crystal	space group	system	functional	remark	result	measured
Na2LiGa3S3Se3	P31m	-	PBE	-	bulk modulus 44 GPa	-
Sn₂TlCs₃Cl₁₂	#115	-	r²SCAN	doubtful	hole effective mass (harmonic mean over directions) 1.905 m_e	-
Co₂PtSi₆	#71	(001) surface, 11.5 Å slab	PBE	-	surface energy σ 1.72 J/m²	-
baddeleyite (zirconium oxide)	-	-	optB88-vdW	-	calculated minimum direct band gap 3.695 eV	smallest direct gap = 5.3 eV (monoclinic, electron energy loss spectroscopy)
CdMgS2	P3m1	Ga substituting for Cd, 1 in 9	HSEsol	doubtful	total spin moment per cell 1 μB	-
B2 NiAl	Pm-3m	Li substituting for Al, 1 in 16	PBE	-	density of states within about 0.4 eV of the Fermi energy 0.463 states/eV per atom	-
ordered Sc₀.₅Al₀.₅N	#47	neutral N monovacancy (V_N) (next to 2 Al and 4 Sc), in-plane biaxial strain of +1.6%, (100) orientation (pseudocubic {110}), 64-atom simulation cell	PBEsol	-	mean radial shift ⟨Δr⟩ of the defect's first neighbours (negative if inward) 0.066 Å; greatest distance moved by any host atom 0.127 Å	-
ordered Nb₀.₅Ta₀.₅TiSi₂	#47	Ge on the Si site (Ge_Si) (site 2 of 2), 1 of 16 replaced	revTPSS	-	density of states within about 0.4 eV of the Fermi energy 0.499 states/eV per atom	-